We ran r2SCAN on a substitutional tin impurity at the hafnium site (site 2 of 2) in Hf₅NbN₆ (R32) (10% Sn doping) and found that its density of states within about 0.4 eV of the Fermi level is 0.283 states/eV per atom.
When a substitutional lanthanum impurity at the strontium site in SrCuW₂O₈ (P1̄) (on 1 of 4 sublattice sites) is calculated with PBEsol, the largest spin moment on one atom is 0.515 μB.
When the (100) surface of RbCuO2 (Cmcm) (7.3 Å film) is calculated with HSE06, the surface energy is 0.2 J/m2.
When WCrB (Immm) is calculated with PET-OMat-S (machine-learned potential), the formation energy is -0.3 eV/atom.
We ran r2SCAN on a (0 1 0)-oriented surface of ScVO₄ (P2/c) (film 15.6 angstroms in thickness) and found that its surface energy is 0.3 J/m2.
When ilmenite NiTiO₃ (R3̄) is calculated with PBEsol (remark: not the ground state), the largest spin moment on one atom is 1.506 μB. As measured, NiTiO3 (R-3) has an ordered moment of 2.25 μB (for Ni).
We ran vdW-DF2 on a (0 0 1)-oriented surface of Ti₅Ni₆Al (Immm) (film 12.0 angstroms in thickness) and found that its computed band gap is 0.0 eV.
We ran rev-vdW-DF2 on a sheet of Li2HfBr6 (P-31m) (1 layer) and found that its ionization potential is 7.4 eV.
When a neutral Ge vacancy (site 5 of 5) in SnGe7 (C2/m) (32-atom cell) is calculated with r2SCAN (remark: doubtful: a label or description may not fit the structure that was computed), the density of states within about 0.4 eV of the Fermi level is 0.166 states/eV per atom.
We ran HSE03 on a substitutional titanium impurity at the vanadium site in Mg₂VRh₅B₂ (P4/mbm) (on 1 of 4 sublattice sites) (remark: doubtful) and found that its net spin moment of the cell is 2.253 μB.
When the (001) surface of MoInO4 (P21/c) (3.6 Å film) is calculated with HSEsol, the electron affinity is 4.0 eV.
We ran LDA on a (1 1 0)-oriented surface of V₄Cr₅ (I4/mmm) (film 6.1 angstroms in thickness) and found that its work function is 5.2 eV.
When a substitutional strontium impurity at the barium site in Ba₂Pt₈As (Cm) (on 1 of 6 sublattice sites) is calculated with HSEsol, the density of states within about 0.4 eV of the Fermi level is 0.373 states/eV per atom.
We ran HISS on a thin (112̄0)-oriented layer of InAl₂NAs₂ (≈8-Å-thick layer with the outermost As substituted by Sb, indices in the ordered crystal's lattice basis) and found that its ionization potential is 5.8 eV.
When a substitutional strontium impurity at the barium site in BaCoSO (P2₁/m) (on 1 of 8 sublattice sites) is calculated with BEEF-vdW (remark: doubtful: it includes the strain energy of another functional's geometry), the substitution energy is 0.1 eV.
We ran HSE06 on a neutral oxygen vacancy (next to 2 Ti and 1 Zr) in ordered Zr₀.₅Ti₀.₅O₂ (I4₁md) (36-atom supercell) and found that its computed widest gap near the Fermi level is 3.160 eV, its computed gap between filled and empty levels is 0.254 eV, its net spin moment of the cell is 2 μB and its largest spin moment on one atom is 0.617 μB. As measured, undoped Zr0.5Ti0.5O2 (alloy, Pbcn) has a band gap of 3.65 eV (diffuse reflectance at room temperature).
When PtNi₅Al₆ (Cmmm) is calculated with r2SCAN, the lattice constant a is 4.099 Å, the lattice constant b is 12.31 Å and the lattice constant c is 5.814 Å.
We ran r²SCAN0 on a substitutional boron impurity at the silicon site (site 3 of 4) in SiO₂ (P2₁/c) (on 1 of 16 sublattice sites) and found that its computed widest gap near the Fermi level is 6.114 eV, its computed gap between filled and empty levels is 2.331 eV, its net spin moment of the cell is 1 μB and its largest spin moment on one atom is 0.415 μB. In experiments on undoped SiO2 (α-quartz, P3121), the band gap is 8.9 eV.
We ran r2SCAN on a (1 0 0)-oriented surface of CaPd₄In₂ (P4₂/mnm) (film 3.9 angstroms in thickness) and found that its surface energy is 1.2 J/m2.
We ran mBEEF on a substitutional lithium impurity at the silver site in Ca₄MgAg (P4/mmm) (on 1 of 4 sublattice sites) and found that its density of states within about 0.4 eV of the Fermi level is 0.856 states/eV per atom.
When a substitutional tellurium impurity at the bismuth site in rhombohedral BiFeO₃ (R3c) (on 1 of 6 sublattice sites) is calculated with r2SCAN, the lattice constant a is 5.609 Å, the lattice constant c is 13.93 Å, the mean distance from the doped site to its 6 nearest neighbours is 2.260 Å and the change in volume per atom is 1.583 %.
We ran LDA on ordered Ba₀.₇₅Sr₀.₂₅MgAg (Amm2) (remark: doubtful: it includes the strain energy of another functional's geometry) and found that its energy of mixing from BaMgAg and SrMgAg in the I4/mmm structure is 0.100 meV/atom.
We ran BEEF-vdW on a substitutional fluorine impurity at the hydrogen site in perovskite LiNiH₃ (on 1 of 24 sublattice sites) and found that its substitution energy is -2.5 eV.
We ran r2SCAN on a neutral mercury vacancy (site 2 of 2) in PbCd₂Hg₂Se₅ (P1) (30-atom supercell, elemental reference states) (remark: doubtful: it includes the strain energy of another functional's geometry) and found that its formation energy is 1.5 eV.